Computed values

compound, symmetry, case, measured, method, remark, calculated band gap [eV]
Cu3In2AlO6, No. 12, "(100) surface, d_slab = 14.3 Å", -, DFT-PBE, -, 0.2
Na2Ta2S5O, I4/mmm, -, -, DFT-r2SCAN, -, 0.0
Nb2MoN3, No. 63, "(100) surface, d_slab = 13.1 Å", -, r2SCAN+D3(BJ)-ATM, -, 0.0
HfSiS, No. 129, -, "band gap 0 eV (PbFCl-type tetragonal, metallic, no gap)", BLYP, -, 0.0
PtMo3Se8, No. 25, -, -, DFT-PBE, -, 0.0
As2Se3, No. 14, "ultrathin sheet, 3-layer stack", bulk As2Se3 (P21/c): band gap 1.8 eV, DFT (LDA), -, 0.9
orthorhombic ZnSb, No. 61, -, band gap 0.5 eV, HSE06@PBE, "doubtful: the step to a band edge, which was taken from another method's bands, may not hold here", 0.5
SiO2, No. 180, -, "SiO2 (amorphous, fused silica): band gap 8.9 eV", GW (G₀W₀@PBEsol), -, 8.7
Cd4Se2STe, No. 25, -, -, DFT-PBE, -, 0.3
In2GaSe3, -, ultrathin sheet, -, DFT (LDA), -, 1.7
wurtzite InSb, P63mc, "(11-20) surface, 6.9 Å film", "bulk InSb (zinc blende, F-43m): band gap 0.23 eV (literature experimental data extrapolated to 0 K)", DFT (LDA), -, 0.6
Hg2ZnTe2S, No. 8, -, -, DFT-r2SCAN, doubtful: so small a gap may close between the k-points, 0.1